DFT results

In the lab, AlRu (Pm-3m) shows a volume of 13.39 Å³/atom (diffraction). When B2 AlRu is calculated with revPBE, the average volume per atom is 14 Å3/atom.
We ran PET-OMat-S (machine-learned potential) on GeSi2 [P3m1, #156] and found that its average volume per atom is 21 Å3/atom.
We ran r²SCAN on TaZrCu [I4mm, #107] and found that its average volume per atom is 17 Å3/atom.
We ran GGA-PBEsol on Ge3Si3N8 [P-6, #174] (-1% biaxial strain parallel to (0001)) and found that its average volume per atom is 11 Å3/atom.
We ran optB88-vdW on BeZnO2 [Pmn21] (-1% biaxial strain in the (001) plane) and found that its average volume per atom is 9 Å3/atom.
We ran CHGNet 0.3.0 (machine-learned potential) on HfZrW2P4 [Pmm2, #25] (-1.5% biaxial strain parallel to (010)) and found that its average volume per atom is 16 Å3/atom.
In the lab, ZnS (P63mc) shows a volume of 19.81 Å³/atom (diffraction). We ran PET-OMAD-S (machine-learned potential) on wurtzite ZnS [P63mc] and found that its average volume per atom is 19 Å3/atom.
Measurements on Rb3GaP2 (Pbca) find a volume of 34.77 Å³/atom (diffraction). We ran GGA-PBE on Rb3GaP2 [C2/c] and found that its average volume per atom is 42 Å3/atom.
We ran GGA-PBEsol on ScGaO3 [C2/m] and found that its average volume per atom is 12 Å3/atom.
We ran GGA-PBE on MgZn7O8 [Pm] and found that its average volume per atom is 12 Å3/atom.
When AuCuSn2 [P-3m1, #164] (+3% biaxial strain parallel to (10-10)) is calculated with revPBE+D3(BJ), the average volume per atom is 21 Å3/atom.
We ran GGA-PBEsol on Sn5C3 [P-43m, #215] and found that its average volume per atom is 20 Å3/atom.
We ran SevenNet-l3i5 (machine-learned potential) on ScGa2AlO6 [R3, #146] and found that its average volume per atom is 10 Å3/atom.
We ran MACE-MPA-0 (machine-learned potential) on InSc2N3 [Immm, #71] (at 6 GPa) and found that its average volume per atom is 12 Å3/atom.
Experiment gives Si3N4 (P31c) a volume of 10.49 Å³/atom (diffraction). We ran PW91 on alpha-Si3N4 and found that its average volume per atom is 11 Å3/atom.
When Li2InMg [Fm-3m] (at 2 GPa) is calculated with PET-OMat-S (machine-learned potential), the average volume per atom is 18 Å3/atom.